Simulation summary

Compound & Space group & Case & Functional & Remark & Result \\
\hline
orthorhombic KPr2AgS4 & Cmcm & - & r2SCAN+rVV10 & - & particle elongation (Gibbs–Wulff construction) 1.039; flatness of the Wulff construction 1.05; fraction of the Wulff shape covered by the predominant {hkl} family 52 %; weighted surface energy of the Wulff shape 0.63 J m⁻²; nanoparticle formation energy (size 5 nm) -1.692 eV per atom; sphericity Ψ of the equilibrium particle shape 0.88 \\
cubic ordered Hg0.25Cd0.75Te & P-43m & - & a fit to the RPA's screening (on r2SCAN's bands) & - & screening wave vector 1.12 Å⁻¹ \\
tetragonal ordered ZnSn0.5Si0.5P2 & I-4 & - & r2SCAN+rVV10 & - & modulus of elasticity in shear 50 GPa; Young's modulus 125 GPa \\
tetragonal Zn7Si9Sb16 & P-4 & - & DFT (r2SCAN) & - & modulus of elasticity in shear 24 GPa; Young's modulus 62 GPa \\
orthorhombic Nb5GaC2 & Immm & (013) facet & DFT (r2SCAN) & perhaps lowered by a distortion & γ_surf 2.11 J m⁻² \\
tetragonal AgMg2GaS4 & I-42m & - & r2SCAN+rVV10 & - & crystal density 3.36 g/cc; formation energy with respect to competing phases 27 meV per atom; energy of cohesion 3.90 eV per atom \\
Ag16HgCd7Si8S32 & Cm & pH: 7 & a Pourbaix diagram (r2SCAN, with tabulated energies of ions and oxides) & - & Pourbaix decomposition energy at pH 7 and 1.23 V 4.20 eV per atom; dissolved plus gaseous atom fraction on an O- and H-free basis (pH = 7, E = 1.23 V) 100 %; volume ratio of oxygen-containing solid products to the parent phase at pH 7 and 1.23 V 0.0 \\
orthorhombic Hf3B4 & Immm & - & DFT (r2SCAN) & - & particle elongation (Gibbs–Wulff construction) 1.03; flatness of the Wulff construction 1.288; fraction of the Wulff shape covered by the predominant {hkl} family 45 %; weighted surface energy of the Wulff shape 2.67 J m⁻²; nanoparticle formation energy (size 5 nm) -0.655 eV per atom; sphericity Ψ of the equilibrium particle shape 0.92 \\
cubic MgTe (magnesium telluride) & F-43m & P-on-Te substitution & the study of a defect (r2SCAN+rVV10, against HSE06's band edges, with one trapped carrier's self-interaction removed) & - & defect formation energy at mid-gap under the most favorable growth conditions 0.71 eV \\
ScNiBiO & P4/nmm & - & DFT (r2SCAN) & - & calculated bandgap energy 0.00 eV \\
orthorhombic ZrMnAs & Pnma & (210) facet, slab: large & learned potential, on a structure that it relaxed and DFT didn't & - & machine-learning force field (MLFF) adsorption energy ΔE_ads of C at a geometry relaxed only with the MLFF 2.07 eV; E_ads of CO (MLIP energy and geometry, no DFT relaxation) -1.65 eV; adsorption energy difference (C minus CO) from a machine-learning interatomic potential at its own optimized geometry without DFT reoptimization 3.72 eV \\
monoclinic Zr2RhCu & P21/m & - & DFT (r2SCAN) & - & bulk modulus 143 GPa \\
cubic Ca48GaGe7O64 & Fm-3m & - & DFT (r2SCAN) & - & average volume per atom 13.9 A^3/atom \\
tetragonal ordered Ge0.5Si0.5S2 & I-4 & (110) facet & r2SCAN+rVV10 & on (110), nearest to Ge and S & dissociative adsorption energy of H2O (adjacent fragments) with the functional used in this run -0.45 eV \\
rhombohedral GdPt5Sb & R-3 & (01-15) facet & DFT (r2SCAN) & - & workfunction 4.58 eV \\
tetragonal TlScTiO4 & P4/nmm & - & r2SCAN+rVV10 & - & calculated bandgap energy 2.15 eV \\